HfTi₃Si₄ (space group P2₁/m, #11), P21/m ordered phase, 30% dissimilar pairs; DFT-PBE; V/N 16 Å³/atom
In₃Sb (space group Pmm2, #25), (100)-plane biaxial strain: -1.2%; DFT-PBE; V/N 28 Å³/atom
6H-SiC, P63mc configuration 2 prior to optimization; DFT-PBEsol; V/N 10 Å³/atom [experimental value: volume = 10.36 Å³/atom (6-layer polytype, diffraction)]
ScInAlN3 (space group Cm); PET-MAD-S 1.6+D3(BJ) (machine-learned potential); V/N 11 Å³/atom
La4InSnPb4 (space group P4/m); SevenNet-0 (machine-learned potential); V/N 32 Å³/atom
SnGeSi₂O₈ (space group Pm, #6), (001)-plane biaxial strain: +2%; DFT-PBEsol; V/N 9 Å³/atom
GaBPSb (space group Pmm2, #25); DFT (LDA); V/N 18 Å³/atom
GaPO₄ (space group I4̄, #82); DFT-PBEsol; V/N 15 Å³/atom [experimental value: GaPO4 (P3121): volume = 12.74 Å³/atom (293 K, diffraction)]
LaTi₂BiO₆ (space group R32, #155); SevenNet-l3i5 (machine-learned potential); V/N 12 Å³/atom
BaPbRu₂O₆ (space group I4̄2m, #121); DFT-PBE; V/N 13 Å³/atom
cubic BaPbO₃ (space group Pm3̄m, #221); LAK; V/N 16 Å³/atom [experimental value: BaPbO3 (C2/m): volume = 15.47 Å³/atom (diffraction)]
BiAs (space group P6₃mc, #186); DFT-PBEsol; V/N 34 Å³/atom
Mg₃Cd₄HgSe₈ (space group Pm, #6); SevenNet-0 (machine-learned potential); V/N 29 Å³/atom
In₂ScAlO₄ (space group P3̄m1, #164); PBE+U; V/N 13 Å³/atom
GeSnBr2I2 (space group R3m), +1.2% uniaxial strain along [1-100]; rev-vdW-DF2; V/N 35 Å³/atom
MnZnO2 (space group P3m1), -1.5% biaxial strain in the (0001) plane; DFT-PBEsol; V/N 12 Å³/atom
Mo₂ZrN₃ (space group P6̄m2, #187); DFT-PBE; V/N 11 Å³/atom
Ba₄Ti₃O₁₀ (space group Cmce, #64), under uniaxial strain of +1.2% in the [010] direction; MACE-MPA-0 (machine-learned potential); V/N 14 Å³/atom
Fe₂CoNi (space group Pmmm, #47), (001)-plane biaxial strain: -2%; PET-OMat-S (machine-learned potential); V/N 10 Å³/atom
Fe₇Co₄Ni₃ (space group P4/mmm, #123), under uniaxial strain of -2% in the [001] direction; DFT-PBE; V/N 12 Å³/atom
SrAuSi₃ (space group I4mm, #107); PBE+D3; V/N 19 Å³/atom
V4CN3 (space group Pm-3m), at 7.5 GPa; PET-MAD-S 1.6 (machine-learned potential); V/N 8 Å³/atom
SnSi7 (space group P-43m); DFT-r2SCAN; V/N 22 Å³/atom
B₂NP (space group R3m, #160), (0001)-plane biaxial strain: -0.75%; GFN1-xTB (tight binding); V/N 9 Å³/atom
Sc3InAlN5 (space group Cm); DFT-r2SCAN; V/N 11 Å³/atom
CdSe (space group P6₃/mmc, #194); r2SCAN+D4; V/N 23 Å³/atom [experimental value: CdSe (P63mc): volume = 28.05 Å³/atom (diffraction)]
Li₂TaVO₆ (space group R3, #146), under uniaxial strain of +2% in the [0001] direction; optB88-vdW; V/N 10 Å³/atom
Sr₂BiTaO₆ (space group Pmm2, #25); DFT-PBEsol; V/N 17 Å³/atom
Si₂GeSn (space group P3m1, #156), under uniaxial strain of +3% in the [112̄0] direction; PET-OMat-S (machine-learned potential); V/N 25 Å³/atom
Ta₂S₅ (space group Pmm2, #25); MACE-MPA-0 (machine-learned potential); V/N 23 Å³/atom
Sn₂STe (space group R3̄m, #166); DFT-PBEsol; V/N 27 Å³/atom
C15 CaAl2 (space group Fd-3m), at 1 GPa; vdW-DF-cx; V/N 21 Å³/atom [experimental value: CaAl2 (Fd-3m) at ambient pressure: volume = 21.49 Å³/atom (diffraction)]